Simulation summary

Compound & Space group & Case & Theory & Shear modulus [GPa] & Young's modulus [GPa] & observed \\
\hline
Cs2UO2Cl4 & C2/m, #12 & - & r²SCAN & 6 & 16 & - \\
EuAgAs & P63/mmc, #194 & - & r²SCAN & 35 & 87 & - \\
AcNbO4 & I41/a & - & r²SCAN & 36 & 98 & - \\
GdNiZn & P-62m & - & GGA-PBE & 31 & 83 & - \\
CsK2Au3Bi2 & R-3m & - & r2SCAN+rVV10 & 12 & 30 & - \\
KTaN2 & P4/nmm, #129 & - & r²SCAN & 41 & 104 & - \\
FeCoAs & P-62m, #189 & - & r²SCAN & 74 & 193 & - \\
BaNiC2 & I-4m2 & - & r²SCAN & 21 & 57 & - \\
Lu2YB6 & P6/mmm, #191 & - & r²SCAN & 175 & 395 & - \\
CaBe2Ge2-type LaPt2Ge2 & - & - & r²SCAN & 36 & 99 & - \\
Tl3SbS3 & R3m, #160 & - & r2SCAN+rVV10 & 11 & 29 & - \\
La2UO6 & C2/m, #12 & - & r²SCAN & 61 & 161 & - \\
V6PtSi & Pm-3, #200 & - & r²SCAN & 108 & 279 & - \\
CrAsO3 & Pnma, #62 & - & r2SCAN+rVV10 & 103 & 256 & - \\
Na2AgCl3 & I4/mmm, #139 & - & r²SCAN & 14.6 & 38 & - \\
fcc Pd & - & spin-unpolarized & GGA-PBE & 42 & 116 & Pd (Fm-3m): shear modulus = 44 GPa (ultrasonic pulse-echo overlap); Pd (fcc, Fm-3m): Young's modulus = 117 GPa \\